Computed values

When a sheet of MnSnS4 is calculated with N12-SX, the computed max. energy gap near EF is 1.015 eV, the computed energy gap between occupied and unoccupied states is 1.015 eV and the highest spin moment of any atom is 2.958 μ_B.

When P substituting for O (site 1 of 3) in a sheet of AsO2 (1 in 16) is calculated with HSEsol (remark: doubtful), the computed max. energy gap near EF is 2.217 eV.

We ran HSE06 on Ge substituting for N (5-fold site) in Rb2N3I (P4/mbm) (1 in 12) and found that its computed max. energy gap near EF is 1.403 eV, its computed energy gap between occupied and unoccupied states is 0.966 eV, its net spin magnetic moment per cell is 1 μ_B and its highest spin moment of any atom is 0.111 μ_B.

We ran TPSS on S_O (3-fold site) in SrSnO3 (Imma, #74) (dopant: S, 2.78%) and found that its computed max. energy gap near EF is 1.861 eV and its computed energy gap between occupied and unoccupied states is 1.861 eV. In experiments on undoped SrSnO3 (orthorhombic, Pnma), the optical gap is 3.88 eV (powder, UV-Vis reflectance).

We ran r²SCAN on Cs2SCl4Br2 (I4/mmm) and found that its computed max. energy gap near EF is 2.055 eV and its computed energy gap between occupied and unoccupied states is 2.055 eV.

We ran PBE0 on Ga substituting for Ge (site 3 of 4) in Ge4SSe3 (Pm) (6.25% Ga) (remark: doubtful: a hybrid seldom loses a moment, so this one has probably kept a false state from its start) and found that its computed max. energy gap near EF is 0.999 eV, its computed energy gap between occupied and unoccupied states is 0.000 eV, its net spin magnetic moment per cell is 0.000 μ_B and its highest spin moment of any atom is 0.000 μ_B. Measurements on GeS0.25Se0.75 (alloy, Pnma) find a band gap of 1.27 eV (nanostructure, diffuse reflectance).

We ran r2SCAN-L on B_Ge in kesterite Cu2ZnGeS4 (I-4, #82) (sublattice concentration 1/4) (remark: doubtful: the moment doesn't fit the electron count, so bands are partly filled on this k-mesh) and found that its computed max. energy gap near EF is 1.052 eV and its computed energy gap between occupied and unoccupied states is 0.000 eV. As measured, undoped Cu2ZnGeS4 (I-4) has a band gap of 2.25 eV (single crystal, spectroscopic ellipsometry at room temperature).

When neutral Va_Cs in CsNa2As (Pmmn, #59) (32-atom simulation cell) is calculated with r²SCAN, the computed max. energy gap near EF is 0.678 eV and the computed energy gap between occupied and unoccupied states is 0.000 eV.

When Al4P3As (Pmm2, #25) is calculated with HSE06, the computed max. energy gap near EF is 2.013 eV and the computed energy gap between occupied and unoccupied states is 2.013 eV.

When neutral Va_O (site 8 of 8) in Mg3Ga2GeO8 (Cm, #8) (28-atom simulation cell) is calculated with DSH (remark: doubtful), the computed max. energy gap near EF is 2.454 eV.

When N_P (site 1 of 3) in Ga7P3As2Sb2 (Cm, #8) (sublattice concentration 1/9) is calculated with HSE12, the computed max. energy gap near EF is 0.259 eV and the computed energy gap between occupied and unoccupied states is 0.259 eV.

We ran HISS on In2Al4PSb5 (P1, #1) and found that its computed max. energy gap near EF is 1.349 eV and its computed energy gap between occupied and unoccupied states is 1.349 eV.

When Ti_V in scheelite ScVO4 (sublattice concentration 1/8) is calculated with HSE06 (remark: doubtful: a hybrid seldom loses a moment, so this one has probably kept a false state from its start), the computed max. energy gap near EF is 3.669 eV, the computed energy gap between occupied and unoccupied states is 0.000 eV, the net spin magnetic moment per cell is 0.000 μ_B and the highest spin moment of any atom is 0.000 μ_B. In the lab, undoped ScVO4 (I41/amd) shows an optical gap of 3.49 eV (77 K, lowest band of the luminescence excitation spectrum).

When CuAuF5 (C2/c, #15) is calculated with M06-2X, the computed max. energy gap near EF is 7.348 eV, the computed energy gap between occupied and unoccupied states is 7.348 eV and the highest spin moment of any atom is 0.892 μ_B.

When Cd_Ge in wurtzite-derived MgGeN2 (sublattice concentration 1/8) is calculated with DD-r2SCANH, the computed max. energy gap near EF is 2.272 eV, the computed energy gap between occupied and unoccupied states is 1.338 eV, the net spin magnetic moment per cell is 2 μ_B and the highest spin moment of any atom is 0.458 μ_B. As measured, MgGeN2 (Pna21) has a band gap of 4.28 eV (film, optical transmittance).

When In5GaP2Sb4 (Pmm2, #25) is calculated with HSE06, the computed max. energy gap near EF is 0.311 eV and the computed energy gap between occupied and unoccupied states is 0.311 eV.

We ran MS2 on half-Heusler TiPtGe (F-43m) and found that its computed max. energy gap near EF is 1.101 eV and its computed energy gap between occupied and unoccupied states is 1.101 eV.

When Pt_Li in Cs2LiPO4 (Cmc21, #36) (sublattice concentration 1/4) is calculated with AM05, the computed max. energy gap near EF is 3.203 eV and the computed energy gap between occupied and unoccupied states is 0.340 eV.

When CdZn7Te8 (P3m1) is calculated with HISS, the computed max. energy gap near EF is 2.248 eV and the computed energy gap between occupied and unoccupied states is 2.248 eV.

We ran LDA on a neutral K interstitial in K2Na2SSe (P4mm) (24-atom cell) and found that its computed max. energy gap near EF is 2.011 eV and its computed energy gap between occupied and unoccupied states is 0.000 eV.

We ran MN15 on neutral Va_Ba (next to 1 I and 10 P) in Ba2P7I (P21/m, #11) (40-atom simulation cell) (remark: doubtful: a hybrid seldom loses a moment, so this one has probably kept a false state from its start) and found that its computed max. energy gap near EF is 2.193 eV, its net spin magnetic moment per cell is 0.000 μ_B and its highest spin moment of any atom is 0.000 μ_B.

We ran r2SCAN+D3(BJ)-ATM on Cl_Se (site 2 of 10) in a sheet of Hf3ZrTiSe10 (sublattice concentration 1/20) and found that its computed max. energy gap near EF is 0.788 eV and its computed energy gap between occupied and unoccupied states is 0.000 eV.

When Nb_Ti in TiAl2Cl8 (C2/c, #15) (sublattice concentration 1/4) is calculated with DD-RSH-CAM, the computed max. energy gap near EF is 5.079 eV, the computed energy gap between occupied and unoccupied states is 5.079 eV, the net spin magnetic moment per cell is 9 μ_B and the highest spin moment of any atom is 2.165 μ_B.

When Mg3Cd4S6Se (Cm, #8) is calculated with HSEsol, the computed max. energy gap near EF is 2.533 eV and the computed energy gap between occupied and unoccupied states is 2.533 eV.

When Ga substituting for In (site 3 of 3) in In5P3As2 (C2) (1 in 20) is calculated with DD-PBE0, the computed max. energy gap near EF is 0.764 eV and the computed energy gap between occupied and unoccupied states is 0.764 eV. In experiments on In5P3As2 (alloy, F-43m), the band gap is 0.93 eV (film, 4 K, photoluminescence).

When Cl_O (next to 4 Mg and 2 Ni) in MgNiO2 (Pmmm, #47) (sublattice concentration 1/24) is calculated with HSE06 (remark: doubtful), the computed max. energy gap near EF is 0.934 eV.

We ran RS-DDH on a neutral Te vacancy (site 1 of 2) in W3Se2Te4 (P-6m2) (36-atom cell) (remark: doubtful) and found that its computed max. energy gap near EF is 0.590 eV and its computed energy gap between occupied and unoccupied states is 0.590 eV.

When Ga_Mg in karrooite (MgTi2O5) (Cmcm, #63) (dopant: Ga, 16.7%) is calculated with r2SCAN+D3(BJ)-ATM, the computed max. energy gap near EF is 3.230 eV and the computed energy gap between occupied and unoccupied states is 0.000 eV. As measured, undoped MgTi2O5 (Cmcm) has a band gap of 3.6 eV (298 K).

We ran LDA on a neutral B interstitial in Al2BAs3 (Imm2) (30-atom cell) and found that its computed max. energy gap near EF is 0.542 eV and its computed energy gap between occupied and unoccupied states is 0.000 eV.

When Sc_Sr (8-fold site) in SrHfO3 (Cmcm, #63) (sublattice concentration 1/8) is calculated with HSE06, the computed max. energy gap near EF is 4.468 eV, the computed energy gap between occupied and unoccupied states is 1.048 eV, the net spin magnetic moment per cell is 1 μ_B and the highest spin moment of any atom is 0.740 μ_B. Measurements on undoped SrHfO3 (cubic perovskite, Pm-3m) find a band gap of 6.1 eV.

When a neutral S vacancy (site 2 of 2) in CuIrS2 (P21/m) (32-atom cell) is calculated with HSE06, the computed max. energy gap near EF is 1.884 eV and the computed energy gap between occupied and unoccupied states is 1.884 eV.

When MgSb2P2O10 (P1) is calculated with N12-SX, the computed max. energy gap near EF is 4.181 eV and the computed energy gap between occupied and unoccupied states is 4.181 eV.